crystal, symmetry, case, theory, remark, result, experiment
Na9PTe3, Pm-3m, -, PBEsol, -, shear modulus (Hill average) 13.51 GPa; Young's modulus (Hill average) 33.63 GPa; elastic constant C11 34.71 GPa; elastic constant C12 15.56 GPa; elastic constant C44 17.02 GPa, -
PdZrSr₂O₆, Fm-3m, -, PBEsol, -, Poisson's ratio (Hill average) 0.272; longitudinal speed of sound in a polycrystal 6.948 km/s; transverse speed of sound in a polycrystal 3.890 km/s; elastic Debye temperature 550.7 K, -
Al₂Cu₆Ni₃Ir, P3m1, -, r²SCAN+rVV10, -, formation energy -0.1 eV/atom, -
URuIn5, P4/mmm, -, PBEsol, not the ground state, elastic constant C13 71.71 GPa; elastic constant C33 138.6 GPa; elastic constant C44 62.45 GPa; largest spin moment on one atom 2.078 μB; Poisson's ratio (Hill average) 0.273; longitudinal speed of sound in a polycrystal 4.034 km/s, -
RuTa₅, C2/m, -1.5% biaxial strain in the (001) plane, WC, -, density of states within about 0.2 eV of the Fermi level 0.712 states/eV per atom, -
beta-GaAgO₂, -, +5.4% shear strain between [001] and [010], HSE06, -, onset of strong absorption (10 per μm) 4.332 eV; reflectance at 589 nm 12.07 %; refractive index at 589 nm 2.059; extinction coefficient at 589 nm 0.092; refractive index at 193 nm 1.968; extinction coefficient at 193 nm 0.448, -
Ga₂AuRhLa, P4/nmm, -, r²SCAN+rVV10, -, density of states within about 0.2 eV of the Fermi level 0.734 states/eV per atom, -
Au3Zn, Immm, on the lattice of Au3Al, WC, -, density of states within about 0.2 eV of the Fermi level 0.253 states/eV per atom; mean Fermi velocity 10.97 10⁵ m/s, -
RuNb3C2N2, P3m1, -, GAM, -, density of states within about 0.2 eV of the Fermi level 0.479 states/eV per atom, -
La2Cu2O5, P42/m, -, BEEF-vdW, -, volume 14 Å³/atom, "La2Cu2O5 (Pbam): volume 12.44 Å³/atom (10 K, diffraction)"
NaK₂SbO₄, I-4, -, PBEsol, -, lattice constant a 6.136 Å; lattice constant c 7.793 Å; density 3.248 g/cm³; mean distance to the nearest neighbour 2.164 Å, -
KZnInCl6, P312, -, r²SCAN, -, bulk modulus 21 GPa, -
Sc2YAlN4, Cm, -, PET-OMAD-S+D3(BJ) (machine-learned potential), -, shear modulus (Hill average) 134.4 GPa; Young's modulus (Hill average) 327.2 GPa; Poisson's ratio (Hill average) 0.218; longitudinal speed of sound in a polycrystal 8.694 km/s; transverse speed of sound in a polycrystal 5.224 km/s; elastic Debye temperature 772.6 K, -
BeZn₃N₂O, P4/mmm, -, PBEsol, -, density of states within about 0.2 eV of the Fermi level 0.070 states/eV per atom; shear modulus (Hill average) 44.32 GPa; Young's modulus (Hill average) 121.2 GPa; elastic constant C11 263.9 GPa; elastic constant C12 85.11 GPa; elastic constant C13 102.4 GPa, -
GeO₂, Pnma, -, HSE06, -, calculated smallest direct gap 4.488 eV, "GeO2 (rutile, P42/mnm): band gap 4.68 eV (10 K, optical absorption)"
Al5Ga3P4As4, Cm, -, PET-MAD-S 1.6 (machine-learned potential), -, elastic Debye temperature 402.6 K, -
Al₄GaAs₄Sb, I-4m2, -, r²SCAN, -, bulk modulus 70 GPa, -
CI₃F₃Si, C2/m, at 1.5 GPa, rVV10, -, calculated smallest direct gap 2.319 eV, -
MnY₂Mg₂S₆, C2/m, -, PBEsol, -, formation energy -1.6 eV/atom, -
AlPtCo₅Mo, Amm2, -, PBEsol+DMFT, -, largest lasting moment of a d shell in the paramagnet 0.375 μB; largest instantaneous moment of a d shell 1.779 μB; mass enhancement of the quasiparticles 1.593, -
Nb₂CoLaO₇Br, P4/mmm, "+1.5% biaxial strain in the (001) plane, other dimensions held", PBEsol+DMFT, -, calculated band gap 0.6 eV, -
PbCo₂Mg, P4/mmm, on the lattice of MgCo2Sn, PBEsol, -, density of states within about 0.2 eV of the Fermi level 0.553 states/eV per atom; mean Fermi velocity 2.299 10⁵ m/s; shear modulus (Hill average) 74.83 GPa; Young's modulus (Hill average) 195.3 GPa; elastic constant C11 268.2 GPa; elastic constant C12 74.01 GPa, -
CdLa₂S₄, Fd-3m, -, r²SCAN, -, volume 29 Å³/atom, -
GaIn₅As₃Sb₃, Pmm2, -, PBEsol, without LO-TO splitting, highest zone-center phonon 219 cm-1, -